Calculated properties

calcium nitride chloride in R-3m, No. 166, (11-20) slab, 9.0 Å thick by PBE -> ionization potential 2.2 eV
GaAlInP3 in P3m1, (11-20) surface, 5.9 Å film by PBEsol+D3(BJ) -> ionization potential 5.5 eV
HAlO2 in Cmc21, sheet, 2 layers by r2SCAN+rVV10 -> ionization potential 6.1 eV
Zn2Mg5O7 in C2/m, No. 12, (001) slab, 13.2 Å thick by r2SCAN -> ionization potential 4.7 eV
Al2GaAs3 in Imm2, No. 44, (010) slab, 12.2 Å thick by HSE06@PBE -> ionization potential 5.5 eV
rock-salt lead selenide, (001) slab, 15.4 Å thick by WC -> ionization potential 4.5 eV
ordered Sn0.25Si0.25Ge0.5 in R3m, No. 160, (11-20) slab, 6.2 Å layer with hydrogen surface passivation by PBE -> ionization potential 4.7 eV
δ-gallium selenide, 2D sheet, thickness 1 layer by LDA -> ionization potential 5.9 eV [observed: GaSe (P-6m2): ionisation energy 5.4 eV (ultraviolet photoemission in ultrahigh vacuum)]
Ga2NAs in P3m1, (11-20) surface, 7.1 Å film by PBEsol+D3(BJ) -> ionization potential 5.0 eV
alpha-lithium aluminate, (11-20) slab, 7.1 Å thick by PBEsol -> ionization potential 5.7 eV
GeBiSbTe4 in R3m, No. 160, 2D sheet, thickness 1 layer by HSE06 (remark: doubtful) -> ionization potential 5.5 eV
ordered Hf0.5Ti0.5S2 in C2/c, No. 15, 2D sheet, N = 2 layers by r2SCAN -> ionization potential 6.4 eV
InCsI2 in P-3m1, No. 164, (10-10) slab, 4.5 Å thick by PBE -> ionization potential 5.1 eV
ordered BiSbSe0.5Te2.5, 2D sheet by PBE0@PBE -> ionization potential 5.7 eV
NbVO5 in Cm, (010) surface, 9.2 Å film by r2SCAN -> ionization potential 7.0 eV
InNaSe2 in R-3m, No. 166, (11-20) slab, 5.9 Å thick by PBEsol -> ionization potential 4.7 eV
arsenic triselenide, 2D sheet by r2SCAN -> ionization potential 5.7 eV
β-Si3N4 in P63/m, (0001) surface, 7.3 Å film by PBE+D3(BJ) -> ionization potential 5.6 eV
platinum disulfide in P-3m1, No. 164, 2D sheet, N = 2 layers by PBE+D3(BJ) -> ionization potential 5.5 eV
ordered Hg0.5Zn0.5S in P3m1, No. 156, (11-20) slab, 5.9 Å thick by PBE -> ionization potential 5.9 eV
Ga3Al2P5 in Cm, (010) surface, 7.7 Å film by LDA -> ionization potential 5.7 eV
MoW2S4Se2, neutral S vacancy (site 2 of 4) in a sheet, 27-atom simulation cell by PBE (remark: doubtful) -> ionization potential 5.8 eV
beta-indium monoselenide in P63/mmc, No. 194, 2D sheet, thickness 1 layer by HSE06@PBE -> ionization potential 6.4 eV
w-boron nitride, (10-10) slab, 8.8 Å thick by r2SCAN -> ionization potential 6.5 eV